DFT results

1. Lu2ScAlO6 (R3), Pb substituting for Sc, 1 in 4: RS-DDH calculated largest Eg near the Fermi energy 2.309 eV, calculated HOMO-LUMO gap 1.858 eV, total spin magnetic moment of the cell 1 Bohr magnetons, largest local magnetic moment (spin contribution) 0.201 Bohr magnetons
2. cubic Hf3N4 (I-43d), Ni substituting for Hf, 1 in 12: optB88-vdW+U+SOC (remark: doubtful: the moment doesn't fit the electron count, so bands are partly filled on this k-mesh) calculated largest Eg near the Fermi energy 0.456 eV, calculated HOMO-LUMO gap 0.000 eV; vs observed: undoped Hf3N4 (I-43d): band gap = 1.8 eV (at an unstated temperature, by x-ray absorption and emission)
3. CuAuF₅ (C2/c, #15), neutral F vacancy (next to 1 Au), 28-atom supercell: rVV10 (remark: doubtful) calculated largest Eg near the Fermi energy 0.259 eV
4. Ga₆AlP₄As₃ (Imm2, #44): r2SCAN calculated largest Eg near the Fermi energy 1.656 eV, calculated HOMO-LUMO gap 1.656 eV
5. Y₃ScO₆ (R3̄, #148), Ir dopant on a Sc site (site 1 of 2), 1 out of 4: evGW@r2SCAN calculated largest Eg near the Fermi energy 4.743 eV, calculated HOMO-LUMO gap 4.743 eV
6. CdO (Pmmn, #59): GW (G₀W₀@r2SCAN) (remark: doubtful: the k-mesh, or the interpolation on it, may be too coarse) calculated largest Eg near the Fermi energy 0.410 eV, calculated HOMO-LUMO gap 0.410 eV; vs observed: CdO (Fm-3m): optical gap = 2.3 eV
7. SrBeF4 (P21/c), Mg substituting for Be, 1 in 8: PBEsol calculated largest Eg near the Fermi energy 7.237 eV, calculated HOMO-LUMO gap 7.237 eV
8. Ca₂Ga₂O₅ (Ima2, #46), Co dopant on a Ga site (4-fold site), dopant: Co, 12.5%: HSE06 calculated largest Eg near the Fermi energy 3.249 eV, calculated HOMO-LUMO gap 3.249 eV, total spin magnetic moment of the cell 4 Bohr magnetons, largest local magnetic moment (spin contribution) 2.956 Bohr magnetons
9. monoclinic ZrO₂, Zn dopant on a Zr site, 1 out of 8: DD-PBE0 calculated largest Eg near the Fermi energy 3.270 eV, calculated HOMO-LUMO gap 2.023 eV, total spin magnetic moment of the cell 2 Bohr magnetons, largest local magnetic moment (spin contribution) 0.776 Bohr magnetons; vs observed: undoped ZrO2 (monoclinic, P21/c): band gap = 5.83 eV (direct)
10. TiSiO4 (P63mc), neutral O vacancy (site 1 of 2), 36-atom cell: PBEsol calculated largest Eg near the Fermi energy 2.615 eV, calculated HOMO-LUMO gap 2.615 eV
11. In₂Ge₂O₇ (Fd3̄m, #227), Sc dopant on an In site, 1 out of 8: HSE06 calculated largest Eg near the Fermi energy 3.332 eV, calculated HOMO-LUMO gap 3.332 eV; vs observed: undoped In2Ge2O7 (C2/m): band gap = 4.43 eV
12. spinel HgIn₂S₄: LDA calculated largest Eg near the Fermi energy 0.312 eV, calculated HOMO-LUMO gap 0.312 eV; vs observed: band gap = 2.0 eV (spinel, 300 K, direct, optical)
13. thortveitite-type Ca₂As₂O₇, P dopant on an As site, 1 out of 6: DD-RSH-CAM calculated largest Eg near the Fermi energy 8.347 eV, calculated HOMO-LUMO gap 8.347 eV
14. Ga3Al4N7 (R-3m): PBEsol calculated largest Eg near the Fermi energy 2.500 eV, calculated HOMO-LUMO gap 2.500 eV
15. wolframite-type ScNbO₄, Ag dopant on a Nb site, 1 out of 4: LC-ωPBE (remark: doubtful) calculated largest Eg near the Fermi energy 7.328 eV; vs observed: undoped ScNbO4 (monoclinic wolframite-type, P2/c): band gap = 4.8 eV (powder, UV-vis diffuse reflectance)
16. BaSr₂Sc₂O₆ (I4/mmm, #139): HSE06 calculated largest Eg near the Fermi energy 3.363 eV, calculated HOMO-LUMO gap 3.363 eV